- MgCoGe (P4/nmm): HSE06 V/N 15.2 A^3/atom
- orthorhombic CuRh2Pt (Cmmm, orthorhombic): HSE06 lowest optical-branch frequency at the BZ center (negative for an imaginary mode) 99.16 cm-1
- TaZr4Zn3 (P4/mmm): r2SCAN-L formation enthalpy -0.18 eV atom⁻¹
- CdI2-type SiS2, uniaxial strain ε = -1% along [11-20]: r2SCAN+D3(BJ) lowest optical-branch frequency at the BZ center (negative for an imaginary mode) 240.8 cm-1
- SrSiO3 (Pm-3m): B3PW91 (remark: without LO-TO splitting) ω_max(Γ) 632 cm-1
- Na5InO4 (C2/m): HSE06 me* 0.39 m0
- In3Ga5Se5S3 (P3m1): r2SCAN+D3(BJ) me* 0.17 m0
- tetragonal AlCd2AuSe4 (I-42m, tetragonal): LDA (remark: without LO-TO splitting) ω_max(Γ) 344 cm-1
- Cs3KAg2As2 (Pm): PBEsol (remark: doubtful) me* 0.40 m0
- monoclinic ZrZn2O4 (C2/m, monoclinic): revTPSS theoretical lowest direct bandgap 2.940 eV
- CsRbH2Br4 (I422): WC (remark: without LO-TO splitting) ω_max(Γ) 1133 cm-1
- tetragonal Ta2MgO6 (P4_2/mnm, tetragonal), (001) in-plane biaxial strain of +1.5%: PET-OMat-S+D3(BJ) (machine-learned potential) V/N 11.8 A^3/atom; vs measured: unstrained Ta2MgO6 (P42/mnm): volume = 11.38 Å³/atom (diffraction)
- hexagonal Al3CuAuNiZr3 (P-6, hexagonal): sX-LDA theoretical VBM–CBM gap 0.00 eV
- SrLi2 (P6/mmm): LDA (remark: without LO-TO splitting) ω_max(Γ) 299 cm-1
- orthorhombic CuV5 (Cmmm, orthorhombic): HSE06 D(E) averaged from about 0.2 eV below to about 0.2 eV above EF 0.668 states/eV per atom
- NiAl2 (Fm-3m): vdW-DF V/N 16.0 A^3/atom